Calculated properties

RhCu2Al3 (Fmm2, #42) by GGA-PBE -> volume per atom 14 A^3/atom
cubic BaZrO3 (Pm-3m), started as R3m by rigid-ion Morse (force field) -> volume per atom 15 A^3/atom [measured: volume = 14.73 Å³/atom (diffraction)]
TiCoSi (Pnma, #62), -1.5% uniaxial strain along [010] by DFT-LDA -> volume per atom 12 A^3/atom
distrontium nitride (R-3m, #166), +0.8% uniaxial strain along [0001] by GGA-PBEsol -> min. optical phonon freq. at Γ (imag. as negative) 100.5 1/cm
lead(II) zirconate (Cmcm, #63), +1.6% uniaxial strain along [100] by GGA-PBE -> calculated min. direct gap 2.181 eV
ordered Sn0.75Ge0.25O2 (P2, #3), -1% uniaxial strain along [010] by GGA-PBE -> volume per atom 12 A^3/atom
Ta2NbC3 (Immm) by GGA-PBE -> distance from Ta to its farthest first-shell neighbor 2.240 Å
CdPb3O4, ultrathin sheet by rev-vdW-DF2 -> lattice parameter a 4.131 Å, mean nearest-neighbour distance 2.303 Å, height difference Δz between the highest and lowest atoms 6.525 Å, shortest O nearest-neighbour distance 2.197 Å, distance from O to its farthest first-shell neighbor 2.369 Å
La3AgSiS7 (P6_3, #173) by GGA-PBE -> harmonic mean of the directional hole effective masses 1.331 m0
NiO, sheet, +0.75% biaxial strain in its plane by DFT-LDA -> workfunction 5.2 eV
Ba4VO6 (R-3c) by r²SCAN -> largest local spin magnetic moment μ_spin 0.960 Bohr magnetons
GaAlO3 (Cm, #8), -0.8% biaxial strain in the (001) plane by vdW-DF-C09 -> harmonic mean of the directional hole effective masses 3.663 m0
BaPbRu2O6 (I-42m, #121) by GGA-PBEsol -> density of states N(E) averaged over approximately E_F ± 0.2 eV 0.501 states/eV per atom, electron spin polarization in an energy window around E_F -8.23 %, largest local spin magnetic moment μ_spin 0.869 Bohr magnetons
Ti3PtSi4 (Pm), +1.5% biaxial strain in the (001) plane by GGA-PBEsol -> distance from Pt to its farthest first-shell neighbor 2.697 Å, strain perpendicular to the (001) plane -2.098 %
cubic CsPbBr3 (Pm-3m), +1.8% shear strain between [110] and [001] by PET-OMAD-S (machine-learned potential) -> min. optical phonon freq. at Γ (imag. as negative) -27.26 1/cm
Ti5Cr2N7 (C2/m, #12), C2/m order with 33% unlike pairs by r²SCAN (remark: doubtful: it includes the strain energy of another functional's geometry) -> ΔH_f -1.6 eV atom⁻¹
RbCuAlN2 (P-4m2, #115), +1.5% biaxial strain in the (001) plane by DFT-LDA -> density of states N(E) averaged over approximately E_F ± 0.2 eV 0.600 states/eV per atom
FeGe2SeTe2 (P3m1) by r²SCAN (remark: not the ground state) -> magnetic moment per atom 0.7 μ_B/atom
GaAl2N3 (Pm, #6), -0.5% uniaxial strain along [010] by GGA-PBE -> volume per atom 11 A^3/atom
SnZnSSe, ultrathin sheet by HSE -> calculated band gap E_g 0.6 eV
InGaPSb (Pmm2) by rev-vdW-DF2 -> calculated band gap E_g 0.0 eV
WSSe (Cm, #8) by vdW-DF-cx -> electron effective mass 0.50 m0
K2AgAs (P6_3/mmc, #194) by GGA-PBEsol -> min. optical phonon freq. at Γ (imag. as negative) 38.33 1/cm
ordered TiCl1.5Br1.5, ultrathin sheet by PBEsol+U -> largest local spin magnetic moment μ_spin 0.840 Bohr magnetons